Calculated properties

LDA gives As substituting for Te (next to 4 Cd) in Cd3Hg2Te5 [Cm] (1 in 15) (remark: doubtful: it includes the strain energy of another functional's geometry) an energy of substitution of 1.2 eV. AM05 predicts that a Mo dopant on a Pd site in cubic PdSe2 (substitution level 1/8) (remark: doubtful: it includes the strain energy of another functional's geometry) has an energy of substitution of -0.2 eV. BEEF-vdW predicts that Bi2Hf4SbAs [P-3m1] has a DOS within ~0.4 eV of E_F of 0.344 states/eV per atom. r2SCAN+rVV10 predicts that the Cu5Mg(100) surface [C2/m] (11.6 Å thick) has a DOS within ~0.2 eV of E_F of 0.343 states/eV per atom. PET-OMat-S (machine-learned potential) predicts that a Na dopant on an Al site (site 1 of 3) in Al5Mo [P6322] (substitution level 1/40) has an energy of substitution of 2.1 eV. r²SCAN predicts that the (110) surface of Mg4Cu5Zn [P4/mmm] (8.7 Å film) has a DOS within ~0.2 eV of E_F of 0.369 states/eV per atom. r²SCAN predicts that a Zn dopant on an In site (4-fold site) in Ga2In2N3As [R3m] (substitution level 1/8) has a DOS within ~0.4 eV of E_F of 0.062 states/eV per atom. HSE06 predicts that the (100) surface of BaSbO2Cl [Cmcm] (11.6 Å film) has a mean nearest-neighbour (NN) spacing of 2.354 Å, a slab thickness between the outermost nuclei of 11.48 Å and a shortest interatomic distance d_min of 1.964 Å. r²SCAN predicts that P substituting for O (3-fold site) in Sr2InSbO6 [C2/m] (1 in 18) has a unit-cell parameter a of 10.15 Å, a b of 5.767 Å, a lattice constant c of 5.848 Å, a mean dopant-site bond length (CN = 2) of 2.417 Å and a ΔV/V (per-atom volumes) of 5.228 %. PBEsol gives the (010) surface of Ga2Al3P4As [Imm2] (5.8 Å film) a calculated bandgap of 0.3 eV. SCAN+rVV10 gives Gd2Ge2O7 [C2/m] an electron effective mass m* of 0.41 mₑ. TASK predicts that the Cr2ScTe4(001) surface [C2/m] (18.4 Å thick) has a workfunction of 5.1 eV. M08-HX gives Ta4Sr5O15 [P-3m1] a calculated bandgap of 7.3 eV. As measured, it has a band gap of 4.51 eV (powder, optical absorption). PET-OMAD-S (machine-learned potential) gives BeSn2ZnTe4 [P-1] an average volume per atom of 25 A^3/atom. optB86b-vdW+U predicts that a neutral Mg vacancy (site 6 of 7) in ZnMg7O8 [Cm] (simulation box of 32 atoms) has a total magnetization of the cell of 2 μ_B and a largest on-site spin moment of 0.479 μ_B. LDA predicts that the Pt2KRbO4(010) surface [Amm2] (9.5 Å thick) has a DOS within ~0.2 eV of E_F of 0.540 states/eV per atom. r²SCAN predicts that a Fe dopant on a Ge site in rhombohedral GeTe (Fe doping level: 12.5%) has a largest on-site spin moment of 3.408 μ_B. LDA predicts that a nanosheet of W2S3Te [C2/m] (4 monolayers) has a calculated bandgap of 0.7 eV. HSE06 predicts that a Ti dopant on a Mo site in Ni2CoMoSi5 [I-4m2] (substitution level 1/5) has an energy of substitution of -1.9 eV. r²SCAN gives the (001) surface of Rb2PdN2O4Cl2 [Cmce] (11.6 Å film) a calculated bandgap of 2.2 eV. r²SCAN gives InZn3Sr2Ge4 [P-4m2] a unit-cell parameter a of 4.494 Å and a lattice constant c of 10.68 Å. PBEsol predicts that Co2Zr3Mg [P4/mmm] has an average volume per atom of 18 A^3/atom. HSE06 gives Ti substituting for Si in hexagonal diamond Si [P63/mmc] (1 in 36) a calculated widest band gap in the vicinity of the Fermi level of 1.119 eV and a calculated ε(lowest unoccupied) − ε(highest occupied) of 1.119 eV. Experimentally, undoped Si (4H, P63/mmc) has an optical gap of 1.2 eV (single crystal). r²SCAN gives an In dopant on an Al site in Al2SrSe4 [Cccm] (substitution level 1/16) a calculated widest band gap in the vicinity of the Fermi level of 3.294 eV and a calculated ε(lowest unoccupied) − ε(highest occupied) of 3.294 eV. HSE06 predicts that a Sn dopant on a Tl site in InTlCu2S4 [I-4] (substitution level 1/4) (remark: doubtful: a missing or small moment may come from starting with too little spin, or none) has a total magnetization of the cell of 0.010 μ_B and a largest on-site spin moment of 0.005 μ_B. r²SCAN predicts that the Ru4NbY3(110) surface [P4/mmm] (11.6 Å thick) has a DOS within ~0.2 eV of E_F of 0.670 states/eV per atom. r2SCAN+SOC predicts that the ZnCuIrSr(11-20) surface [R3m] (10.7 Å thick) has a workfunction of 3.5 eV. PBEsol predicts that a vanadium dopant on a Ti site (next to 8 Mn) in FeMn3Ti4 [P4/mmm] (substitution level 1/16) has a DOS within ~0.4 eV of E_F of 0.962 states/eV per atom, a total magnetization of the cell of 0.000 μ_B and a largest on-site spin moment of 0.000 μ_B. r²SCAN gives Ni2Co2Ta7Zr [Cmm2] an average distance between Zr and its 15 nearest neighbours of 3.026 Å. r²SCAN gives Cu2GaBSe3S [Pm] a density ρ of 5.313 g/cm³, a mean nearest-neighbour (NN) spacing of 2.141 Å, a unit-cell parameter a of 6.371 Å, a b of 7.594 Å, a lattice constant c of 6.457 Å and a cell angle beta (conventional cell) of 107.5 degrees. PBEsol predicts that a neutral Au vacancy (4-fold site) in Sn4Au3Ba2Ge [P-4m2] (simulation box of 30 atoms) has a DOS within ~0.4 eV of E_F of 0.408 states/eV per atom. HSE06 gives a neutral F vacancy in AgNiSO4F [P-1] (32-atom cell, from the pure elements) (remark: doubtful) a formation energy E_f of 5.0 eV.